CsVOCl$_4$ [C2] by r²SCAN -> atomic volume 28.0 Å³ per atom
Zr$_2$InN [P6$_3$/mmc] by PBEsol -> intrinsic resistivity at 300 K 28.5 μΩ·cm
LiInC [F-43m] by PET-OMat-S+D3(BJ) (machine-learned potential) -> atomic volume 12.8 Å³ per atom
Pb$_2$GeSn [P$\bar{4}$m2] by LDA -> formation energy per atom 0.24 eV/atom
LaMo$_2$Sn$_2$C [P4/mmm] by r²SCAN -> density of states within about 0.2 eV of the Fermi energy 0.578 states/eV per atom
CaMgZnWO$_6$ [R3] by WC -> formation energy referenced to the R3 phases of CaZn$_2$WO$_6$ and CaMg$_2$WO$_6$ 10.85 meV per atom
MgOBr [C2/m] by HSE06+D3 -> atomic volume 17.6 Å³ per atom
Ta$_4$FeCo [I422] by PET-OMat-S (machine-learned potential) (remark: without LO-TO splitting) -> top zone-centre optical mode 288 cm⁻¹
Al$_4$C$_2$SSe [I$\bar{4}$], +1.8% shear deformation between [100] and [001] by r2SCAN+rVV10 -> calculated band gap 1.80 eV
chalcopyrite AgTlSe$_2$, -2.25% biaxial strain parallel to (100), zero out-of-plane strain by PET-OMAD-S (machine-learned potential) -> lowest ω$_{opt}$(Γ) (< 0 if imaginary) 19.50 cm⁻¹
Ca4PCl5 [C2/m], +2% uniaxial strain along [100], other dimensions held by DD-PBE0 -> calculated lowest direct band-gap energy E$_{dir}$ 3.959 eV
FeCoSn4 [I422] by WC -> density of states within about 0.4 eV of the Fermi energy 0.764 states/eV per atom, electron spin polarization in an energy window around E$_F$ -35.90 %, maximum atom-resolved spin moment 1.865 Bohr magnetons
Hf$_2$MoAg [P4/mmm] by HSE06 -> calculated band gap 0.00 eV
Au$_2$ZnSiS$_4$ [I$\bar{4}$2m] by HSE06 -> conduction-band effective mass 0.18 m0
SrAg$_4$ [I4/mmm] by HSE12 -> atomic volume 23.1 Å³ per atom
RuGe [P6/mmm], on the lattice of FeGe by HISS -> calculated band gap 0.00 eV [observed: unstrained RuGe (B20 cubic, P213): band gap 0.15 eV (ceramic, electrical resistivity)]
CsNaCd$_2$As$_2$ [P$\bar{3}$m1] by r2SCANh -> calculated lowest direct band-gap energy E$_{dir}$ 0.813 eV
AcAgOSe [P4/nmm], +1% biaxial strain parallel to (110) by r²SCAN -> a-axis lattice constant 4.248 Å, lattice parameter c 9.603 Å, crystallographic density D$_x$ 8.239 g/cc, mean nearest-neighbor separation 2.631 Å, distance from silver to the closest atom in its first coordination shell 2.783 Å, largest Ag–ligand distance in the first coordination shell 3.030 Å
CaMg$_2$Sb$_2$ [P$\bar{3}$m1] by PET-OMat-S (machine-learned potential) -> atomic volume 28.9 Å³ per atom [observed: volume 28.51 Å³/atom (diffraction)]
KGaAsH [P3m1] by evGW0@r2SCAN -> calculated lowest direct band-gap energy E$_{dir}$ 2.327 eV
Y$_2$HfP$_3$ [P$\bar{3}$m1] by r²SCAN -> intrinsic resistivity at 300 K 22.2 μΩ·cm
WRu$_2$Ni [P4/mmm], uniaxially strained by +2% along [001] by r²SCAN -> atomic volume 13.4 Å³ per atom
Ni$_3$PdZn$_4$As$_4$ [P$\bar{4}$3m] by HSE06 -> density of states within about 0.4 eV of the Fermi energy 0.287 states/eV per atom, highest zone-center phonon frequency of the computed cell 230.9 cm⁻¹, formation energy referenced to the F$\bar{4}$3m phases of NiZnAs and PdZnAs -1.294 meV per atom
Zr2RuHg [P4/mmm] by PET-MAD-S 1.6 (machine-learned potential) -> lowest ω$_{opt}$(Γ) (< 0 if imaginary) 69.05 cm⁻¹